At the DFT-r2SCAN level, LiMg$_{2}$Ag$_{2}$(110) (#63) shows a surface energy of 0.8 J/m^2.
At the DFT-r2SCAN level, Fe$_{2}$Ni(151) (#63) shows a WF of 4.5 eV.
According to DFT-r2SCAN, Mo$_{2}$RuB$_{2}$(010) (#58) has a surface energy of 2.9 J/m^2.
According to DFT-HSE06, β-Bi$_{2}$O$_{3}$ has a mean atomic volume of 18 Å^3/atom. When Bi2O3 (P-421c) is measured, the volume is 16.88 Å³/atom (diffraction).
According to DFT-r2SCAN, YAgSn(10$\bar{1}$1) (#189) has a surface energy of 1.2 J/m^2.
According to DFT-r2SCAN, a neon interstitial defect (Ne$_{i}$) in Ni$_{6}$SiB$_{2}$ (#71) has a binding energy of an extra neon atom to the host lattice of -6.26 eV, a ΔV on adding one Ne atom of 15.9 Å^3 and a net cell magnetic moment change ΔM for one added Ne atom of 0.00 Bohr magnetons.
At the DFT-r2SCAN level, K$_{2}$MnO$_{4}$ (#62) (remark: the magnetic order is undecided) shows a net magnetic moment μ of 0.1 Bohr magnetons per atom.
At the DFT-r2SCAN level, PrTaO4 (P21/c) shows a heat of formation of -3.5 eV/atom.
At the DFT-r2SCAN level, Ba$_{3}$Sc$_{4}$O$_{9}$ (#148) shows a crystal density of 5.30 g/cm3, a ΔE vs. competing phases of -15 meV atom⁻¹ and an energy of cohesion of 6.51 eV/atom.
According to r2SCAN+U, K$_{2}$SrV$_{4}$O$_{12}$ (#125) has a heat of formation of -2.6 eV/atom.
According to DFT-r2SCAN, ilmenite CdSnO$_{3}$ has a heat of formation of -1.6 eV/atom.
According to HSE06 with spin-orbit coupling where it matters, over all directions, BiInTeO$_{6}$ (#163) has an electron effective mass m* of 0.50 m0.
At the r2SCAN+rVV10 level, TaNiTe$_{2}$ (#53) shows a bulk elastic modulus of 46 GPa.
At the r2SCAN+rVV10 level, a neutral vacancy on the cadmium sublattice (V$_{Cd}$) in AgCd$_{2}$AlTe$_{4}$ (#121) (Cd-rich conditions) shows an E$_{form}$ of 2.5 eV.
At the r2SCAN+rVV10 level, PbBi$_{2}$S$_{4}$ (#62) shows a crystal density of 7.17 g/cm3, a ΔE vs. competing phases of -4 meV atom⁻¹ and an energy of cohesion of 3.43 eV/atom. In the lab, it shows a density of 7.04 g/cm³ (galenabismuthite, 298 K, specific gravity).
At the DFT-r2SCAN level, FeB$_{2}$ (#62) shows a shear modulus of elasticity of 255 GPa and an elastic modulus of 608 GPa.